formula; symmetry; system; method; remark; result; observed
Cu1 Ir1 S4; Cmmm, #65; -; DFT (PBEsol); -; average DOS within approximately ±0.2 eV of the Fermi level 0.867 states/eV per atom; -
C12H4I4O2S4; P-1, #2; -; rev-vdW-DF2; -; theoretical VBM–CBM gap 0.00 eV; -
CaUSi4; Cm; -; DFT (PBEsol); not the ground state; net spin moment 0.34 Bohr magnetons per atom; -
copper(II) metaarsenite (CuAs2O4); P4_2/mbc, #135; (110) biaxial strain, ε∥ = +1.5%, ε⊥ = 0; rev-vdW-DF2; doubtful; CBM effective mass 2.50 m0; -
Na1 Sc1 Te2; P6_3/mmc, #194; -; HSE06 hybrid DFT; -; theoretical VBM–CBM gap 1.30 eV; Na1 Sc1 Te2 (R-3m): band gap = 1.2 eV (powder, optical absorption)
S2 Sn1 W1 Y4; P2/m, #10; -; r2SCAN meta-GGA; -; compression modulus 79 GPa; -
BeMg4Se3Te2; Imm2; -; DFT (PBEsol); -; E_f -0.91 eV per atom; -
Hg2 Mg1 S6 Zn3; Cm, #8; -; PET-OMAD-S (machine-learned potential); -; "GH 21.53 GPa; Young's modulus (Voigt–Reuss–Hill average) 58.15 GPa; νH 0.351; aggregate compressional wave velocity VP 4.240 km/s; polycrystalline shear wave velocity 2.033 km/s; θD from the mean sound velocity 244.3 K"; -